{"compound": "Co3GePt5Si7", "space_group": "Pm", "method": "DFT (r2SCAN)", "lattice constant a [Å]": 7.972, "lattice constant b [Å]": 3.502, "lattice constant c [Å]": 8.001, "β of the conventional cell [°]": 95.95}
{"compound": "InGaN2", "space_group": "P-4m2", "system": "neutral In vacancy, 32-atom cell, from the pure elements", "method": "MACE-MPA-0 (machine-learned potential)", "formation energy [eV]": 5.00}
{"compound": "HfO6Sr2Ti", "space_group": "I4/m", "method": "DFT-PBEsol", "remark": "doubtful: the cell and its end members may not have kept one structure", "energy of mixing from SrTiO3 and SrHfO3 in the I4/mcm structure [meV/atom]": 8.778}
{"compound": "K2PdBr4", "space_group": "P4/mmm", "method": "hybrid DFT (HSE06)", "calculated band gap [eV]": 2.61, "measured": "optical gap = 1.82 eV (single crystal, 8 K, optical absorption)"}
{"compound": "NbPt2", "space_group": "Immm", "system": "(001)-oriented surface, 4.2 Å film", "method": "MACE-MPA-0 (machine-learned potential)", "surface energy [J/m²]": 1.89}
{"compound": "TiSiC2", "space_group": "P63mc", "system": "(11-20) surface, 7.9 Å film", "method": "DFT-PBEsol", "electron affinity [eV]": 3.48}
{"compound": "AlAsCoNi", "space_group": "Pmc2_1", "system": "(010)-oriented surface, 5.7 Å film", "method": "AM05", "remark": "doubtful: it includes the strain energy of another functional's geometry", "surface energy [J/m²]": 2.47}
{"compound": "ClMg2P", "space_group": "P-6m2", "method": "PBE0@PBE", "calculated band gap [eV]": 2.75}